Computed values

When Pt6TaGeSi (space group P-6) is calculated with DFT-PBEsol, the volume is 15 A^3/atom. We ran GFN1-xTB (tight binding) on In2Ga2AlP5 (space group Cm) and found that its volume is 23 A^3/atom. When the TiMoSi2(100) surface (space group Pmn21) (5.9 Å thick layer) is calculated with DFT-PBE, the ⟨dNN⟩ is 2.457 Å, the vertical distance between the film's topmost and bottommost nuclei is 4.155 Å and the closest atom–atom distance is 2.417 Å. We ran DFT-PBE on the NiCu2(010) surface (space group Immm) (5.4 Å thick layer) and found that its surface energy γ is 1.8 J/m2. When the (110) surface of rock-salt SnSe (space group Fm-3m) (6.3 Å film) is calculated with WC (remark: doubtful: it includes the strain energy of another functional's geometry), the surface energy γ is 0.6 J/m2. We ran TPSS on La2Zn (space group I4/mcm) (remark: doubtful: it includes the strain energy of another functional's geometry) and found that its formation enthalpy is -0.1 eV/atom. We ran DFT-PBE on the (110) surface of Ta2MoCo (space group Fm-3m) (8.9 Å film) and found that its surface energy γ is 2.5 J/m2. We ran DFT-PBEsol on β-tungsten (remark: doubtful) and found that its density of states N(E) averaged over approximately EF ± 0.2 eV is 0.299 states/eV per atom. We ran DFT-HSE06 on a (010) slab of sinoite (disilicon dinitride oxide) (8.3 Å thick layer) and found that its theoretical Eg^dir is 4.410 eV. We ran LAK on the In3PAsSb(100) surface (space group Imm2) (6.5 Å thick layer) and found that its E_vac − E_VBM is 4.9 eV. We ran DFT-PBE on the PdZn(11-20) surface (space group R-3m) (5.7 Å thick layer) and found that its work function Φ is 4.6 eV. We ran DFT (LDA) on a (111) slab of CeB6 (cerium hexaboride) (space group Pm-3m) (4.7 Å thick layer) and found that its work function Φ is 4.3 eV. Measurements on it find a work function of 3.44 eV (single crystal, (111) face, 300 K, field-emission retarding potential). When neutral V_O (6-fold site) in KBa3Ru2O9 (space group P63/mmc) (30-atom simulation cell) is calculated with HSE03, the theoretical widest DOS gap near the Fermi level EF is 0.858 eV, the theoretical electronic gap between occupied and empty levels is 0.000 eV, the total magnetization of the cell is 10 Bohr magnetons and the maximum local spin moment is 1.321 Bohr magnetons. We ran DFT-r2SCAN on Li4ClF3 (space group Pm-3m) (remark: doubtful: the cell and its end members may not have kept one structure) and found that its excess enthalpy over a mechanical mixture of Fm-3m LiF and Fm-3m LiCl is 181.3 meV atom⁻¹. We ran DFT-PBE on the (001) surface of Sc5N4P (space group I4/m) (4.8 Å film) and found that its surface energy γ is 0.6 J/m2. When the (11-20) surface of KYS2 (space group R-3m) (4.1 Å film) is calculated with PET-MAD-S 1.6 (machine-learned potential), the surface energy γ is 0.6 J/m2. We ran DFT-HSE06 on CdHgSeTe (space group R3m) and found that its theoretical bandgap energy is 0.2 eV. We ran DFT-PBEsol on HfTiC2 (space group R-3m) and found that its theoretical bandgap energy is 0.0 eV. We ran SCAN on Hg_Al (site 1 of 4) in GaAl2Sb3 (space group P3m1) (6.25% Hg-doped) (remark: doubtful) and found that its total magnetization of the cell is 0.432 Bohr magnetons and its maximum local spin moment is 0.035 Bohr magnetons. When a 2D slab of WSeTe (space group R3m) (2L) is calculated with PBE0@PBE, the theoretical Eg^dir is 2.085 eV. We ran DFT-PBE on ordered PbS0.5Se0.5 (space group R-3m) and found that its theoretical bandgap energy is 0.5 eV. Measurements on PbS0.5Se0.5 (alloy, Fm-3m) find a band gap of 0.33 eV (300 K). We ran DFT-PBE on neutral V_Cd in a sheet of CdF2 (cadmium fluoride) (36-atom simulation cell) and found that its thickness between the outermost atoms is 2.100 Å, its average outward movement of the atoms coordinating the defect site is 0.302 Å and its largest displacement magnitude among host-lattice atoms is 0.316 Å. We ran DFT-PBE on Be3ZnS2Te2 (space group R3m) and found that its electron band mass is 0.26 m0. We ran DFT-PBE on the (11-20) surface of Ti (space group P6/mmm) (11.4 Å film) and found that its surface energy γ is 2.1 J/m2. Measurements on Ti (phase not stated) find a mean surface energy of 1.7 J/m² (high temperature, printed temperature unit doubtful).